With GGA-PBEsol, we obtain for Co2HfGa (space group P4/mmm, no. 123) ((001) biaxial strain, ε = +3%) a net moment of 0.2 μB per atom. Measurements on unstrained Co2HfGa (Fm-3m) find a saturation moment per atom of 0.135 μB (at 4.2 or 5 K).
With r²SCAN, we obtain for RbCrTe2 (space group R3m, no. 160) a net moment of 0.8 μB per atom.
Calculations on MgV2Br6 (space group C2/m) with HISS (remark: not the ground state) yield a net moment of 0.7 μB per atom.
Calculations on NaCeS2 (space group R-3m, no. 166) with AM05 yield a net moment of 0.2 μB per atom.
Calculations on MgTaCo2 (space group P4/mmm, no. 123) ((001) plane strained biaxially by +1.6%, remaining dimensions unchanged) with r²SCAN yield a net moment of 0.4 μB per atom.
With WC, we obtain for LaCoZn (space group P-6m2) (on the lattice of LaIrZn) a net moment of 0.0 μB per atom.
With PBEsol+SOC, we obtain for EuMoCoP2 (space group I-4m2, no. 119) a net moment of 1.4 μB per atom.
Calculations on InFeBr6 (space group P-1) with HSE yield a net moment of 0.0 μB per atom.
Calculations on WFe3 (space group Pm-3m, no. 221) with revTPSS yield a net moment of 0.6 μB per atom.
Calculations on NiCN2 (space group R-3m, no. 166) ((0001) biaxial strain, ε = -3%) with GGA-PBEsol yield a net moment of 0.0 μB per atom.
With EV93, we obtain for Ca4Pt2FeNiN2 (space group I4/mmm, no. 139) ((001) biaxial strain, ε = +0.8%) a net moment of 0.2 μB per atom.
With GGA-PBEsol, we obtain for Ti2CuAl3 (space group R-3m, no. 166) a net moment of 0.1 μB per atom.
Calculations on TaMnIr2 (space group P4/mmm, no. 123) with GGA-PBEsol yield a net moment of 0.5 μB per atom.
Calculations on MnLi5 (space group Cmmm, no. 65) with DFT-LDA (remark: not the ground state) yield a net moment of 0.7 μB per atom.
With MS-B86bl, we obtain for magnesiocoulsonite (MgV2O4) (uniaxial [001] strain of -1.6%) (remark: not the ground state) a net moment of 0.6 μB per atom.
Calculations on CePdGa6 (space group P4/mmm, no. 123) with optPBE-vdW yield a net moment of 0.1 μB per atom. As measured, it has a saturation moment per atom of 0.1375 μB (layered tetragonal, single crystal, in a saturating field, 2 K, SQUID magnetization).
With vdW-DF-C09, we obtain for CoPdAgIn (space group Pmmm, no. 47) ([001]–[010] shear strain: +3%) (remark: doubtful: it relaxed to a cell whose proportions differ from the given one's by over 8%) a net moment of 0.2 μB per atom.
With rev-vdW-DF2+U+SOC, we obtain for VTe2 (space group P-6m2, no. 187) a net moment of 0.3 μB per atom.
Calculations on MnCoNiCd (space group F-43m) with r²SCAN yield a net moment of 1.4 μB per atom.
Calculations on WCu2Ni (space group P4/mmm, no. 123) (fixed WRu2Ni cell) with HSE yield a net moment of 0.8 μB per atom.
Calculations on AlB2-type MnB2 ([0001]–[11-20] shear strain: +3.38%) with PBEsol+SOC yield a net moment of 0.0 μB per atom. In experiments on unstrained MnB2 (AlB2 type, P6/mmm), the saturation moment per atom is 0.0633 μB.
Calculations on VRuPtAu (space group Pmmm, no. 47) ((100) plane strained biaxially by +3%, remaining dimensions unchanged) with SOGGA yield a net moment of 0.1 μB per atom.
With DFT-LDA, we obtain for L10 NiFe (space group P4/mmm) (+2.4% shear strain between [001] and [100]) a net moment of 1.5 μB per atom. Experimentally, unstrained Fe0.5Ni0.5 (alloy, Fm-3m) has a saturation moment per atom of 1.65 μB (magnetisation).
Calculations on MgNiO2 (space group Pmmm, no. 47) (uniaxial [001] strain of -3%) with TASK yield a net moment of 0.0 μB per atom.
Calculations on MgScCo2Ni2 (space group Imm2, no. 44) with r²SCAN yield a net moment of 0.6 μB per atom.
With PBEsol+SOC, we obtain for cubic SrFeO3 a net moment of 0.7 μB per atom. Measurements on it find a saturation moment per atom of 0.7 μB (in a saturating field, 4 K, pulsed-field magnetization along [111]).
With HSEsol, we obtain for VSnS2Se2 (space group P-3m1) (-1% biaxial strain in the (0001) plane) a net moment of 0.2 μB per atom.
Calculations on Fe2PtPd (space group P4/mmm) (+2.4% biaxial strain in the (001) plane, other dimensions held) with HLE17 yield a net moment of 1.7 μB per atom.
With r²SCAN+rVV10, we obtain for CuF3 (space group C2/m, no. 12) ((001) biaxial strain, ε = -1.6%) a net moment of 0.5 μB per atom.
Calculations on RbRuF6 (space group R-3m) with r²SCAN+SOC yield a net moment of 0.4 μB per atom.
With DFT-LDA, we obtain for ZrVO4 (space group Pc, no. 7) a net moment of 0.2 μB per atom.
Calculations on TiCrNiAl (space group F-43m, no. 216) (uniaxial [001] strain of -1.2%) with GGA-PBEsol yield a net moment of 0.3 μB per atom.